crystal, symmetry, case, method, shear modulus (Hill average) [GPa], Young's modulus (Hill average) [GPa], elastic constant C11 [GPa], elastic constant C12 [GPa], elastic constant C44 [GPa], Poisson's ratio (Hill average), experiment
rock-salt barium monoxide, #225, at 6 GPa, PET-OMAD-S (machine-learned potential), 41.40, 108.9, 188.3, 53.62, 29.56, 0.316, "BaO (Fm-3m) at ambient pressure: C11 126.1 GPa (experimental value quoted from Madelung's handbook), C12 50 GPa (experimental value quoted from Madelung's handbook); BaO (cubic, Fm-3m) at ambient pressure: C44 34.4 GPa (single crystal, 298 K); BaO (rock salt, Fm-3m) at ambient pressure: shear modulus 35.55 GPa (single crystal, 298 K, Hill average from single-crystal constants, ultrasonic pulse), Poisson's ratio 0.297 (298 K, adiabatic, Hill average of single-crystal constants, ultrasonic pulse)"